Calculated properties

GGA-PBEsol predicts that AuMg₂Li (#225) has a volume of 17.3 Å³ per atom. r²SCAN gives Tl₃Sr (#139) a volume of 30.6 Å³ per atom. r2SCAN+rVV10 gives SnBr₂Cl₄ (#1) (non-spin-polarized) a volume of 32.1 Å³ per atom. Measurements on AgI (P6mm) find a volume of 34.45 Å³/atom (diffraction). r2SCAN+rVV10 gives NaCl-type silver iodide a volume of 27.9 Å³ per atom.